lithium metatantalate (LiTaO<sub>3</sub>) in Amm2, No. 38 by SevenNet-l3i5 (machine-learned potential) → formation energy -2.62 eV/atom [experimental value: LiTaO3 (hexagonal, R3c): formation enthalpy -1419.2 kJ/mol (298 K)]
Zr4Co7Ge6 in Im-3m by DFT-PBE → formation energy -0.61 eV/atom
ordered Sn<sub>0.25</sub>Ge<sub>0.125</sub>Si<sub>0.625</sub> in R3m, No. 160 by PET-OMat-S (machine-learned potential) → formation energy 0.13 eV/atom
ordered Si<sub>0.125</sub>Ge<sub>0.875</sub> in Pmm2, No. 25 by DFT-PBEsol → formation energy 0.01 eV/atom
CdInAlO4 in Imma by DFT (LDA) (remark: doubtful: it includes the strain energy of another functional's geometry) → formation energy -2.14 eV/atom
cadmium metasilicate (CdSiO<sub>3</sub>) in R-3c, No. 167 by rSCAN → formation energy -2.14 eV/atom [experimental value: CdSiO3 (monoclinic, P21/c): formation enthalpy -1189 kJ/mol (298 K)]
chalcopyrite copper indium disulfide in I-42d, No. 122 by MS2 (remark: doubtful: it includes the strain energy of another functional's geometry) → formation energy -0.48 eV/atom [experimental value: formation enthalpy -222 kJ/mol, or -0.574 eV per atom (give or take 0.034, from 902 to 1,110 K, by Knudsen-cell mass spectrometry)]
BiMnS<sub>2</sub>Cl in C2/m, No. 12 by SevenNet-0 (machine-learned potential) → formation energy -0.66 eV/atom